First-principles data

rigid-ion Morse (force field) predicts that ZrSi2O6 (C222) (-2.4% biaxial strain in the (001) plane) has a total energy per atom referenced to zero strain of 5.553 meV per atom and an average in-plane stress (σxx + σyy)/2 (tensile > 0) of -2.092 GPa.

As measured, unstrained GaP (zincblende, F-43m) has a static permittivity of 11.1 (300 K). DFT (PBE) predicts that GaP (-3% biaxial strain in the (001) plane) has a static dielectric constant of 12.5.

DFT (PBEsol) predicts that CdZnO2 (R3m) has a shear modulus (VRH average) of 23.83 GPa, a Young's modulus (Voigt–Reuss–Hill average) of 66.97 GPa, a stiffness matrix element C11 of 151.5 GPa, a stiffness matrix element C12 of 90.26 GPa, a stiffness matrix element C13 of 94.54 GPa and a stiffness matrix element C33 of 212.9 GPa.

PBE0 gives Na2O (Pn-3m) a calculated band gap of 2.51 eV.

optB88-vdW gives TiSn3S4Te4 (C2/m) a calculated band gap of 0.00 eV.

DFT (PBE) predicts that CsAuCuCl3 (Ama2) has a cell length a of 5.933 Å, a unit cell dimension b of 14.02 Å, a cell length c of 9.224 Å, a ρ of 4.326 g/cm³, a mean nearest-neighbor separation of 2.548 Å and a distance from copper to the closest atom in its first coordination shell of 2.263 Å.

DFT (PBEsol) predicts that InFe3O6 (R3) (+1% biaxial strain in the (0001) plane) has a cell length a of 5.187 Å, a cell length c of 13.69 Å, a ρ of 5.910 g/cm³, a mean nearest-neighbor separation of 1.958 Å, a distance from oxygen to the closest atom in its first coordination shell of 1.936 Å and a distance from oxygen to the furthest atom in its first coordination sphere of 2.270 Å.

Measurements on unstrained TiO2 (anatase, I41/amd) find a refractive index of 2.55 (visible). Measurements on unstrained TiO2 (rutile, P42/mnm) find an electronic permittivity of 7.3 (square of refractive index). DFT (PBE) predicts that columbite TiO2 (+3% biaxial strain in the (010) plane) has a mean clamped-ion dielectric constant of 7.777 and a static refractive index n(0) averaged over directions of 2.789.

MACE-MPA-0 (machine-learned potential) predicts that Li2AgAs (Cmcm) has a V/N of 18.1 Å³/atom.

SevenNet-0 (machine-learned potential) gives HfNbCN (P4/mmm) (+1% biaxial strain in the (001) plane) a V/N of 11.8 Å³/atom.

DFT (PBE) predicts that Ta2Nb4AsP5 (Cm) has a distance from phosphorus to the closest atom in its first coordination shell of 2.534 Å and a distance from phosphorus to the furthest atom in its first coordination sphere of 2.569 Å.

r2SCAN meta-GGA predicts that InF (Pm-3m) has a DOS within ~0.2 eV of EF of 0.036 states/eV per atom.

PBE+D3(BJ) gives Mo4S7Se (Cm) (+1.5% uniaxial strain along [010], other dimensions held) a total energy per atom referenced to zero strain of 2.418 meV per atom and a σ (uniaxial, tension positive) of 3.172 GPa.

MACE-MPA-0 (machine-learned potential) predicts that LiCu4BiO4 (C2) has a shear modulus (VRH average) of 16.20 GPa and a Young's modulus (Voigt–Reuss–Hill average) of 43.85 GPa.

DFT (PBE) gives PbCd2SSe2 (P-3m1) (remark: without LO-TO splitting) a highest optical phonon frequency at Γ of 201 cm⁻¹.

In the lab, unstrained Pt3Zn (Pm-3m) shows a volume of 14.75 Å³/atom (diffraction). DFT (PBEsol) predicts that L12 Pt3Zn (+1% uniaxial strain along [001]) has a V/N of 14.6 Å³/atom.